formula & space group & system & measured & functional & computed electronic band gap [eV] \\
\hline
triclinic In14CrGe6S28 & P-1 & - & - & r2SCANh & 1.22 \\
monoclinic YMg2SbN4 & P2/c & - & - & r2SCAN+rVV10 & 2.57 \\
BaBe2O3 & Cmcm & - & - & an optimally tuned hybrid with spin-orbit coupling & 8.08 \\
rhombohedral CuF3 & R-3c & - & - & HSE & 3.73 \\
monoclinic GdCu8Mg3AlSi3Te4Se12 & Pm & - & - & r²SCAN & 0.57 \\
hexagonal Sr2CuAsTe & P63/mmc & - & - & r2SCAN+rVV10 & 0.69 \\
tetragonal Hf4Cu3Bi & I4/mmm & - & - & r²SCAN & 0.00 \\
monoclinic K3AlTe3 & P21/c & - & - & HSE & 3.21 \\
Mg4Al11O20 & R-3m & - & - & HSE & 1.61 \\
cubic Ca24Sn3TeO32 & Pm-3m & - & - & r2SCANh & 3.06 \\
hexagonal antiperovskite Ba3SbN & P63/mmc & - & - & HSE & 1.48 \\
orthorhombic RhTaO4 & Cmm2 & start: r²SCAN & - & GW (G₀W₀@r2SCAN) & 1.44 \\
monoclinic KLiGe2O5 & P21/c & - & - & HSE & 5.13 \\
cubic ZrSe2 & Fd-3m & - & ZrSe2 (P-3m1): band gap 1.18 eV & HSE & 0.66 \\
trigonal Fe8Ga & P-3m1 & - & - & r²SCAN & 0.00 \\
trigonal CaSnF6 & P-31c & - & - & HSE & 7.81 \\
L10 NiCu & P4/mmm & - & - & r²SCAN & 0.00 \\
orthorhombic La3SbO7 & Cmcm & - & - & r²SCAN & 3.65 \\
Zr3Ti4N8 & R-3m & - & - & r²SCAN & 0.00 \\
Cs3Mg3CH3Br8 & Ama2 & - & - & r2SCAN+rVV10 & 4.60 \\
trigonal CaMgBiI & P3m1 & - & - & HSE & 1.86 \\
orthorhombic InIrO4 & Cmmm & - & - & r²SCAN & 0.44 \\
Mg2TiO3 & P-6m2 & - & - & r2SCANh & 1.89 \\
β-SbBr3 & - & - & - & HSE & 3.85 \\
rhombohedral CuZn2Al3O8 & R-3m & - & - & HSE & 2.77 \\
Mg4Se3S & Cmmm & - & - & r2SCAN+rVV10 & 2.46 \\
tetragonal LiYF4 & - & - & optical gap 10.5 eV (host band transition energy) & GW (G₀W₀@r2SCAN) & 12.59 \\
NaYHf8C2N8 & P2/m & - & - & GGA-PBEsol & 0.00 \\
SiTeS & P21/c & - & - & r2SCAN+D4 & 2.11 \\
Ti8Ge16O47Se & P1 & - & - & HSE & 3.46 \\
PdSO4 & C2/c & - & - & HSE & 3.16 \\
orthorhombic CrSbSe3 & Pnma & - & band gap 0.7 eV (polycrystal, resistivity against temperature) & HSE & 1.24 \\